Computed values

compound; symmetry; case; functional; remark; theoretical bandgap [eV]; experimental value
lithium scandium bismuth oxide (LiSc2BiO6); #146; -; optB88-vdW; -; 2.47; -
hafnium tin platinum selenide (HfSnPtSe6); #156; -; MS1; -; 0.31; -
Mo3HfC2N2; #12; -; MS-PBEl; -; 0.00; -
Hf2ZrPbO8; P-42m; -; HSE06; -; 3.82; -
Ta-Mo-Ni-Al compound TaMoNiAl; #216; [001] axis strained by +1.5%, remaining dimensions unchanged; r²SCAN; -; 0.00; -
TaRu; P4/mmm; -0.75% uniaxial strain along [001]; WC; -; 0.00; -
C28H16N2; #15; [010]–[001] shear strain: +2.4%; DD-r2SCANH; doubtful: the k-mesh, or the interpolation on it, may be too coarse; 2.73; -
AgInTe2; Pca21; -; HSE06; -; 0.46; AgInTe2 (I-42d): band gap = 0.95 eV (photoconductivity)